- yttrium nickel germanide (Y$_2$NiGe$_3$) (space group P6/mmm), Zn incorporated on the Ni sublattice (Zn$_{\mathrm{Ni}}$), 1 of 4 replaced: SCAN+rVV10 (remark: doubtful: it includes the strain energy of another functional's geometry) substitution energy 1.14 eV
- A15 Nb3Al (space group Pm-3n), Ga substituting for Al, 25% Ga: HSE (remark: doubtful: the cells may differ in a second way, such as a distortion that only some of them made, so their differences needn't come from the stated change) density of states within about 0.4 eV of the Fermi level 0.950 states/eV per atom
- La$_3$Co$_2$Si$_2$N$_3$ (space group I4/mmm), (100) facet, 3.8-Å-thick slab: GGA-PBEsol surface energy 1.47 J/m2
- Sc-Ni compound ScNi$_5$ (space group P6/mmm): WC density of states within about 0.4 eV of the Fermi level 1.180 states/eV per atom, spin polarisation near the Fermi level -20.62 %, largest spin moment on one atom 0.325 μB
- Cd$_2$HgSe$_2$Te (space group P3m1): GGA-PBEsol formation energy -0.40 eV/atom
- Cu-Zn-Bi compound CuZnBi (space group F$\bar{4}$3m): HSE density of states within about 0.2 eV of the Fermi level 0.267 states/eV per atom, mean Fermi velocity 11.60 10⁵ m/s
- PbCd3SeTe3 (space group Pmm2), neutral Te-on-Se antisite, 32-atom cell: HSE mean outward shift of the defect site's first shell of neighbours 0.162 Å, largest shift of a host atom 0.239 Å
- Ca-La-Au compound CaLa$_5$Au$_6$ (space group Immm), (100) facet, 7.9-Å-thick slab: optB88-vdW density of states within about 0.2 eV of the Fermi level 0.850 states/eV per atom
- vanadium manganese silicide (V$_3$Mn$_4$Si) (space group R$\bar{3}$m): PBEsol+DMFT largest lasting moment of a d shell in the paramagnet 0.360 μB, largest instantaneous moment of a d shell 1.931 μB
- Ir-Cu-In compound IrCuIn$_4$ (space group Fmmm), neutral vacant Ir site (Va$_{\mathrm{Ir}}$), 24-atom host supercell, chemical potentials taken from the elemental phases: r²SCAN formation energy 1.05 eV
- fergusonite YNbO4 (space group C2/c), Hf substituting for Y, 1 in 8: r²SCAN+D3(BJ) calculated widest gap near the Fermi level 3.778 eV, calculated gap between filled and empty levels 0.000 eV [lab value: YNbO4 (C2/c): optical gap 4.4 eV (at an unstated temperature, from Tauc plots of transmittance, on a single crystal)]
- MgCd6HgTe8 (space group P1), neutral Te vacancy (site 7 of 8), 32-atom cell, from the pure elements: r²SCAN formation energy 2.91 eV